Crystal; Symmetry; Case; Theory; Remark; Result; experiment
trigonal Ga₂NP; P3m1; -; DFT-PBEsol; -; "cell parameter a 3.503 Å; c lattice constant 5.843 Å"; -
trigonal Sn₂CGe; P3m1; -; DFT-PBE; -; "cell parameter a 3.949 Å; c lattice constant 6.724 Å; D_calc 5.891 g/cc; mean nearest-neighbour (NN) spacing 2.348 Å; shortest interatomic distance 2.230 Å"; -
cubic perovskite SrCrO₃; Pm-3m; -; DFT-PBE; -; cell parameter a 3.834 Å; a = 3.818 Å (cubic perovskite)
WMoC2; Pmm2; Nb substituting for Mo, 12.5% Nb; DFT-PBEsol; -; "cell parameter a 2.820 Å; lattice parameter b 2.902 Å; c lattice constant 5.030 Å; doped-site bond distance d_avg, averaged over the 6 nearest neighbours 2.224 Å; change in cell volume per atom 0.666 %"; -
cubic HgLi₃; Fm-3m; -; DFT-PBE; -; "cell parameter a 6.532 Å; D_calc 5.276 g/cc; mean nearest-neighbour (NN) spacing 2.829 Å; Hg–neighbour distance averaged over the 8 closest atoms 2.829 Å"; a = 6.561 Å (BiF3 type (D03))
rhombohedral InBP₂; R3m; -; DFT-PBEsol; -; "cell parameter a 3.628 Å; c lattice constant 18.80 Å"; -
trigonal Al₂Cu; P-3m1; Zn_Al, 25% Zn; DFT (r2SCAN); -; "cell parameter a 2.788 Å; c lattice constant 6.226 Å; doped-site bond distance d_avg, averaged over the 12 nearest neighbours 2.721 Å; change in cell volume per atom -1.974 %"; -
rhombohedral ordered Sr₀.₅Ca₀.₅Br₂; R-3m; -; DFT-PBE; -; "cell parameter a 5.185 Å; c lattice constant 25.16 Å; D_calc 3.803 g/cc; mean nearest-neighbour (NN) spacing 3.118 Å; shortest interatomic distance 3.072 Å"; -
orthorhombic SrPdPtAs₂; Cmme; -; DFT-PBEsol; -; "cell parameter a 6.256 Å; lattice parameter b 6.274 Å; c lattice constant 9.963 Å"; -
trigonal GaAs; P3m1; Si_Ga, 1 in 18; DFT-PBEsol; -; "cell parameter a 4.028 Å; c lattice constant 6.576 Å; doped-site bond distance d_avg, averaged over the 4 nearest neighbours 2.412 Å; change in cell volume per atom 0.456 %"; -
AgCu3O2; Cmce; -; DFT (LDA); -; "cell parameter a 5.631 Å; lattice parameter b 6.818 Å; c lattice constant 8.286 Å; D_calc 6.901 g/cc; mean nearest-neighbour (NN) spacing 1.853 Å; shortest interatomic distance 1.803 Å"; -
Ti2HfCN2; P-3m1; Mo substituting for Ti, 1 in 8; DFT (LDA); -; "cell parameter a 3.075 Å; c lattice constant 7.394 Å; doped-site bond distance d_avg, averaged over the 6 nearest neighbours 2.182 Å; change in cell volume per atom 0.290 %"; -
rhombohedral NiO; R-3m; Cu_Ni, 1 in 14; DFT-PBE; -; "cell parameter a 2.971 Å; c lattice constant 7.243 Å; doped-site bond distance d_avg, averaged over the 6 nearest neighbours 2.150 Å; change in cell volume per atom 0.266 %"; -
orthorhombic Sc₂ZrAs₂Se₂; Pmmm; under +4.5% of biaxial strain in the (010) plane ({001} on the underlying tetragonal axes); DFT-PBEsol; -; "cell parameter a 5.285 Å; lattice parameter b 5.576 Å; c lattice constant 5.607 Å"; -
cubic PdTe₂; Pa-3; Co_Pd, 1 in 8; DFT-PBEsol; -; "cell parameter a 6.523 Å; doped-site bond distance d_avg, averaged over the 6 nearest neighbours 2.552 Å; change in cell volume per atom -1.910 %"; -
Ge7C; P3m1; P substituting for Ge (site 5 of 7), 1 in 28; DFT-PBEsol; -; "cell parameter a 3.826 Å; c lattice constant 12.64 Å; average distance from the dopant atom to the nearest neighboring atom 1.854 Å; change in cell volume per atom -0.495 %"; -
tetragonal CaMnBi₂; P4/nmm; -; DFT-PBEsol; not the ground state; "cell parameter a 4.508 Å; c lattice constant 10.16 Å; D_calc 8.251 g/cc; mean nearest-neighbour (NN) spacing 3.013 Å; shortest interatomic distance 2.770 Å"; a = 4.498, c = 11.069 Å (295 K, neutron powder diffraction)
monoclinic Hf₃Zr₃N₄O₆; Cm; vanadium substitutional on hafnium (site 3 of 3), 16.7% V; DFT (r2SCAN); -; "cell parameter a 10.48 Å; lattice parameter b 4.000 Å; c lattice constant 10.59 Å; doped-site bond distance d_avg, averaged over the 6 nearest neighbours 2.063 Å; change in cell volume per atom -1.713 %"; -
ZnZrF6; Fm-3m; -; DFT-PBE; -; cell parameter a 8.151 Å; -
monoclinic ordered Mg₀.₆Zn₀.₄O; C2/m; -; DFT (r2SCAN); -; "cell parameter a 9.911 Å; lattice parameter b 2.996 Å; c lattice constant 7.328 Å; D_calc 4.977 g/cc; mean nearest-neighbour (NN) spacing 2.103 Å; ∠(a, c) of the conventional cell 119.5 deg"; -
HfO2; -; (001) film, about 8 Å thick; DFT-PBEsol; -; "cell parameter a 6.824 Å; lattice parameter b 6.824 Å; mean nearest-neighbour (NN) spacing 1.999 Å; geometric thickness (center to center of the outermost atoms) 6.412 Å"; -
trigonal ordered MoSe₁.₅Te₀.₅; P3m1; Cl_Se (site 1 of 6), 16.7% Cl; PBE+D3(BJ); -; "cell parameter a 3.313 Å; c lattice constant 26.07 Å; doped-site bond distance d_avg, averaged over the 3 nearest neighbours 2.573 Å; change in cell volume per atom -0.546 %"; -
MgAl₂H₈; -; sheet; DFT-PBEsol; -; "cell parameter a 5.204 Å; geometric thickness (center to center of the outermost atoms) 6.820 Å"; -
orthorhombic HfPtSi; Pnma; -; DFT-PBEsol; -; "cell parameter a 6.525 Å; lattice parameter b 3.865 Å; c lattice constant 7.493 Å; D_calc 14.12 g/cc; mean nearest-neighbour (NN) spacing 2.547 Å; shortest interatomic distance 2.461 Å"; a = 6.544, b = 3.88, c = 7.5 Å (X-ray diffraction, on the paper's own axes)
h-ScN; -; Sn_Sc, 1 in 16; DFT-PBEsol; -; "cell parameter a 3.692 Å; c lattice constant 4.464 Å; doped-site bond distance d_avg, averaged over the 5 nearest neighbours 2.174 Å; change in cell volume per atom 0.300 %"; -
trigonal GaBAs₂; P3m1; -; DFT-PBE; -; "cell parameter a 3.718 Å; c lattice constant 12.52 Å"; -
monoclinic NaO₄I; C2/c; F_O, 1 in 16; DFT (r2SCAN); -; "cell parameter a 7.427 Å; lattice parameter b 11.74 Å; c lattice constant 5.267 Å; average distance from the dopant atom to the nearest neighboring atom 2.199 Å; change in cell volume per atom 1.138 %"; -
monoclinic CrMnO₄; P2₁/m; N_O (next to 2 Cr and 1 Mn), 12.5% N; DFT-PBEsol; -; "cell parameter a 4.666 Å; lattice parameter b 2.840 Å; c lattice constant 9.117 Å; doped-site bond distance d_avg, averaged over the 3 nearest neighbours 1.844 Å; change in cell volume per atom -0.225 %"; -
MnFe2Pt3Ni6; Pmm2; -; DFT-PBEsol; -; "cell parameter a 3.633 Å; lattice parameter b 3.636 Å; c lattice constant 10.93 Å"; -
rhombohedral PtNiTe₂; R3m; Fe_Ni, under +1% of biaxial strain in the (0001) plane, 14.3% Fe; rev-vdW-DF2; -; "cell parameter a 3.917 Å; c lattice constant 19.51 Å; doped-site bond distance d_avg, averaged over the 6 nearest neighbours 2.576 Å; change in cell volume per atom 0.169 %"; -
trigonal InGa₅As₆; P3m1; -; DFT-PBEsol; -; "cell parameter a 4.038 Å; c lattice constant 20.03 Å; D_calc 5.357 g/cc; mean nearest-neighbour (NN) spacing 2.470 Å; Ga–neighbour distance averaged over the 4 closest atoms 2.466 Å"; -
tetragonal MnAu₂; I4/mmm; -; DFT-PBE; -; "cell parameter a 3.388 Å; c lattice constant 8.815 Å"; a = 3.37 Å